{"compound": "ScBiO₄", "space_group": "#65", "method": "DSH", "theoretical energy band gap [eV]": 2.8}
{"compound": "NbSn₂", "space_group": "#70", "system": "+1.6% biaxial strain in the (001) plane, other dimensions held", "experiment": "unstrained NbSn2 (Fddd): band gap = 0 eV (a metal, no gap)", "method": "DFT (r2SCAN)", "theoretical energy band gap [eV]": 0.0}
{"compound": "K₃SiF₇", "space_group": "#127", "method": "HSE06@PBE", "theoretical energy band gap [eV]": 8.6}
{"compound": "LaMn2Ge2N", "space_group": "Cmmm", "method": "DFT (PBEsol)", "theoretical energy band gap [eV]": 0.0}
{"compound": "Pt2Al", "space_group": "Pmma", "system": "-2% biaxial strain in the (100) plane", "method": "DFT (PBEsol)", "theoretical energy band gap [eV]": 0.0}
{"compound": "LiYO₂", "space_group": "#129", "method": "DD-PBE0", "theoretical energy band gap [eV]": 3.7}
{"compound": "InGa₃NSb₃", "space_group": "#156", "method": "hybrid DFT (HSE06)", "theoretical energy band gap [eV]": 0.0}
{"compound": "Ti₄Rh₄As₃P", "space_group": "#6", "method": "hybrid DFT (HSE06)", "theoretical energy band gap [eV]": 0.0}